DFT results

Compound & Space group & System & expt. & Method & Result \\
\hline
Ca3 Mn1 O9 Os2 & Cmcm, No. 63 & - & - & PBE+U & lattice parameter along the a axis 5.711 Å; unit-cell parameter b 9.686 Å; c lattice constant 13.69 Å \\
As1 O6 Pb2 Ta1 & Amm2, No. 38 & - & - & PBEsol & lattice parameter along the a axis 8.148 Å; unit-cell parameter b 5.776 Å; c lattice constant 6.194 Å; density ρ 8.730 g/cm3; average nearest-neighbor distance ⟨d$_{NN}$⟩ 1.959 Å; min. As–1NN distance 1.794 Å \\
alumotantite (aluminum orthotantalate) & - & +1.6% biaxial strain in the (010) plane & AlTaO4 (Pbcn): a = 4.473, b = 11.308, c = 4.775 Å (diffraction, on the paper's own axes); unstrained AlTaO4 (alumotantite, Pbcn): density 7.47 g/cm³ & PBEsol & lattice parameter along the a axis 4.543 Å; unit-cell parameter b 11.15 Å; c lattice constant 4.840 Å; density ρ 7.366 g/cm3; average nearest-neighbor distance ⟨d$_{NN}$⟩ 1.907 Å; min. Al–1NN distance 1.904 Å \\
Cu1 Se2 Zn1 & R3m, No. 160 & - & - & r2SCAN & lattice parameter along the a axis 3.915 Å; c lattice constant 19.38 Å; density ρ 5.557 g/cm3; average nearest-neighbor distance ⟨d$_{NN}$⟩ 2.397 Å; min. Cu–1NN distance 2.376 Å; longest Cu–neighbour distance in the first coordination sphere 2.410 Å \\
Rh1 Ru2 & Cmcm, No. 63 & -1% biaxial strain in the (100) plane & - & r2SCAN & lattice parameter along the a axis 8.176 Å; unit-cell parameter b 4.641 Å; c lattice constant 4.244 Å; density ρ 12.58 g/cm3; average nearest-neighbor distance ⟨d$_{NN}$⟩ 2.629 Å; min. Rh–1NN distance 2.637 Å \\
Hg3 S5 Se1 Zn3 & P3m1, No. 156 & -1% biaxial strain in the (0001) plane & - & PBEsol & lattice parameter along the a axis 3.927 Å; c lattice constant 20.12 Å; density ρ 6.409 g/cm3; average nearest-neighbor distance ⟨d$_{NN}$⟩ 2.395 Å; min. Se–1NN distance 2.434 Å; longest Se–neighbour distance in the first coordination sphere 2.609 Å \\
Al2 Bi1 O6 Sc1 & R3, No. 146 & - & - & PBE & lattice parameter along the a axis 5.276 Å; c lattice constant 13.41 Å; density ρ 6.224 g/cm3; average nearest-neighbor distance ⟨d$_{NN}$⟩ 1.975 Å \\
Ag2ClI & R-3m & - & - & PBE & lattice parameter along the a axis 4.211 Å; c lattice constant 20.00 Å; density ρ 6.132 g/cm3; average nearest-neighbor distance ⟨d$_{NN}$⟩ 2.917 Å \\
Ge1 Si1 Ti1 Zr1 & Pm, No. 6 & - & - & PBEsol & lattice parameter along the a axis 2.964 Å; unit-cell parameter b 3.769 Å; c lattice constant 5.983 Å; density ρ 6.056 g/cm3; average nearest-neighbor distance ⟨d$_{NN}$⟩ 2.641 Å; cell angle beta (conventional cell) 100.4 ° \\
Fe3 Ge1 Sr1 & P4/nmm, No. 129 & - & - & PBE & lattice parameter along the a axis 5.723 Å; c lattice constant 5.373 Å \\
4H-carborundum & - & -1.6% biaxial strain in the (0001) plane & unstrained SiC (4-layer polytype, P63mc): density 3.2 g/cm³ (ceramic, sintered, mixed 4H/6H, powder with 1.69 wt% O); unstrained SiC (4H, P63mc): a = 3.081, c = 10.085 Å & PBEsol & lattice parameter along the a axis 3.030 Å; c lattice constant 10.12 Å; density ρ 3.310 g/cm3; average nearest-neighbor distance ⟨d$_{NN}$⟩ 1.863 Å; min. Si–1NN distance 1.862 Å; longest Si–neighbour distance in the first coordination sphere 1.891 Å \\
B2HfO5 & P21/c & - & a = 4.385, b = 6.906, c = 8.976 Å (X-ray diffraction, on the paper's own axes) & PBE & lattice parameter along the a axis 4.414 Å; unit-cell parameter b 6.945 Å; c lattice constant 9.033 Å; density ρ 6.720 g/cm3; average nearest-neighbor distance ⟨d$_{NN}$⟩ 1.539 Å; cell angle beta (conventional cell) 90.54 ° \\
O6 Pb2 Sn1 Ti1 & Pmm2, No. 25 & at 8 GPa & - & PBEsol & lattice parameter along the a axis 3.944 Å; unit-cell parameter b 7.836 Å; c lattice constant 4.022 Å; density ρ 9.043 g/cm3; average nearest-neighbor distance ⟨d$_{NN}$⟩ 2.033 Å; min. Sn–1NN distance 1.968 Å \\
Co6 Ge2 Sc1 Sn4 & P6/mmm, No. 191 & - & - & PBE & lattice parameter along the a axis 5.223 Å; c lattice constant 8.302 Å \\
Al3 Ga1 O8 Zn2 & Cm, No. 8 & -3% biaxial strain in the (010) plane & - & LDA & lattice parameter along the a axis 16.44 Å; unit-cell parameter b 3.171 Å; c lattice constant 5.150 Å; density ρ 5.091 g/cm3; average nearest-neighbor distance ⟨d$_{NN}$⟩ 1.857 Å; min. Ga–1NN distance 1.804 Å \\
MgGa2SiO6 & P-6m2 & - & - & PBE & lattice parameter along the a axis 3.186 Å; c lattice constant 11.88 Å; density ρ 4.576 g/cm3; average nearest-neighbor distance ⟨d$_{NN}$⟩ 1.835 Å; min. Ga–1NN distance 1.947 Å; longest Ga–neighbour distance in the first coordination sphere 1.947 Å \\
niobium(IV) sulfide & P6$_{3}$/mmc, No. 194 & at 8 GPa & NbS2 (hexagonal, P63/mmc) at ambient pressure: density 4.41 g/cm³; NbS2 (hexagonal, two-layer, P63/mmc) at ambient pressure: a = 3.31, c = 11.89 Å & PBE+D3(BJ) & lattice parameter along the a axis 3.227 Å; c lattice constant 11.18 Å; density ρ 5.172 g/cm3; average nearest-neighbor distance ⟨d$_{NN}$⟩ 2.433 Å; minimum pair distance r$_{min}$ around Nb sites 2.433 Å \\
C4 Ge1 Pb5 & R3m, No. 160 & at 6 GPa & - & LDA & lattice parameter along the a axis 3.715 Å; c lattice constant 47.62 Å; density ρ 10.12 g/cm3; average nearest-neighbor distance ⟨d$_{NN}$⟩ 2.272 Å; min. C–1NN distance 2.211 Å; longest C–neighbour distance in the first coordination sphere 2.267 Å \\
wurtzite GaAs & P63mc & +1.5% uniaxial strain along [0001] & unstrained GaAs (F-43m): density 5.31 g/cm³ (crystalline); unstrained GaAs (P63mc): a = 3.989, c = 6.564 Å (powder) & PBEsol & lattice parameter along the a axis 4.000 Å; c lattice constant 6.706 Å; density ρ 5.168 g/cm3; average nearest-neighbor distance ⟨d$_{NN}$⟩ 2.464 Å; min. As–1NN distance 2.464 Å; longest As–neighbour distance in the first coordination sphere 2.494 Å \\
Co1 K4 O3 & Cc, No. 9 & - & - & PBE+U & lattice parameter along the a axis 12.50 Å; unit-cell parameter b 6.383 Å; c lattice constant 9.398 Å; cell angle beta (conventional cell) 115.4 ° \\
N3 Sc2 V1 & P-3m1, No. 164 & - & - & LDA & lattice parameter along the a axis 3.029 Å; c lattice constant 7.433 Å; density ρ 5.141 g/cm3; average nearest-neighbor distance ⟨d$_{NN}$⟩ 2.126 Å; min. N–1NN distance 2.074 Å; longest N–neighbour distance in the first coordination sphere 2.182 Å \\
Ge1 Mo1 Si1 & Pnma, No. 62 & - & - & PBEsol & lattice parameter along the a axis 6.199 Å; unit-cell parameter b 3.365 Å; c lattice constant 8.488 Å; density ρ 7.378 g/cm3; average nearest-neighbor distance ⟨d$_{NN}$⟩ 2.535 Å; min. Ge–1NN distance 2.512 Å \\
ZnCo2S4 & Fd-3m & - & - & PBEsol & lattice parameter along the a axis 9.483 Å; density ρ 4.852 g/cm3; average nearest-neighbor distance ⟨d$_{NN}$⟩ 2.242 Å; min. S–1NN distance 2.230 Å; longest S–neighbour distance in the first coordination sphere 2.314 Å \\
Th3Tl5 & Cmcm & - & - & r2SCAN & lattice parameter along the a axis 10.36 Å; unit-cell parameter b 8.404 Å; c lattice constant 10.47 Å; density ρ 12.52 g/cm3; average nearest-neighbor distance ⟨d$_{NN}$⟩ 3.166 Å \\